GGA-PBEsol predicts that CoNiHg2 (No. 123) has a magnetic moment of 0.20 μB per atom.
r²SCAN gives TiCo2Ge (No. 225) (-1% biaxial strain in the (110) plane) a magnetic moment of 0.50 μB per atom. Experiment gives unstrained TiCo2Ge (L2_1 Heusler, Fm-3m) a saturation moment per atom of 0.485 μB (5 K, SQUID magnetometry).
MS-B86bl gives V6Mn4CoPd (I4/mmm) a magnetic moment of 0.14 μB per atom.
r²SCAN gives Pt7Ni2 (No. 162) (+2.4% biaxial strain in the (11-20) plane, other dimensions held) a magnetic moment of 0.46 μB per atom.
r2SCAN+rVV10 gives Sc4Mn5RuSn2 (C2/m) a magnetic moment of 1.42 μB per atom.
HSE06 predicts that Pd7Fe (No. 225) has a magnetic moment of 0.74 μB per atom.
PBEsol+SOC gives CeLiGe (No. 194) a magnetic moment of 0.21 μB per atom.
MS1 gives Cr2CSn (No. 194) (on the lattice of V2CSn) a magnetic moment of 0.75 μB per atom.
r²SCAN predicts that LaRh2NiB (No. 123) (on the lattice of ScRh2NiB) has a magnetic moment of 0.00 μB per atom.
AM05 predicts that BaSrCoNiO6 (No. 216) has a magnetic moment of 0.36 μB per atom.
r²SCAN predicts that VCo2Zn (No. 225) has a magnetic moment of 0.28 μB per atom.
HSE06 gives LaFe2 (No. 227) a magnetic moment of 1.59 μB per atom.